First-principles data

compound; space group; case; method; result; measured
Hf9TiN4; P1; far pair; r²SCAN; "unit-cell parameter a 7.598 angstrom; length of lattice vector b 8.101 angstrom; cell length c 8.191 angstrom; shortest Ti–Ti distance 5.090 angstrom"; -
CaAg2In2; Fmmm; zirconium on the calcium site (Zr_Ca), 1 in 6; PBEsol; "unit-cell parameter a 5.998 angstrom; length of lattice vector b 6.002 angstrom; cell length c 25.22 angstrom; average distance from the dopant site to its 16 nearest neighbors 3.532 angstrom; change in average atomic volume -2.307 %"; -
alpha-NaVO3; C2/c; -; r²SCAN; "unit-cell parameter a 10.62 angstrom; length of lattice vector b 9.419 angstrom; cell length c 5.880 angstrom"; a = 10.543, b = 9.458, c = 5.876 Å (powder XRD, on the paper's own axes)
In7As6Sb; P1; tellurium on the arsenic site (Te_As) (site 5 of 6), 1 in 12; r²SCAN; "unit-cell parameter a 4.422 angstrom; length of lattice vector b 9.833 angstrom; cell length c 10.79 angstrom; average distance from the dopant site to its 4 nearest neighbors 2.914 angstrom; change in average atomic volume 2.752 %"; -
stannite-type Cu2HgSnTe4; -; lead on the copper site (Pb_Cu), 25% Pb; r²SCAN; "unit-cell parameter a 6.485 angstrom; cell length c 12.64 angstrom; average distance from the dopant site to its 4 nearest neighbors 3.099 angstrom; change in average atomic volume 9.744 %"; -
RaGa2SiSe6; P1; -; HSE06; "unit-cell parameter a 6.541 angstrom; length of lattice vector b 6.612 angstrom; cell length c 6.779 angstrom"; -
Al6P3AsSb2; P3m1; -; HSE06; "unit-cell parameter a 4.042 angstrom; cell length c 20.02 angstrom"; -
Cr3Si-type Mo3Sn; -; arsenic on the tin site (As_Sn), 25% As; r²SCAN; "unit-cell parameter a 5.055 angstrom; average distance from the dopant site to its 12 nearest neighbors 2.769 angstrom; change in average atomic volume -2.206 %"; -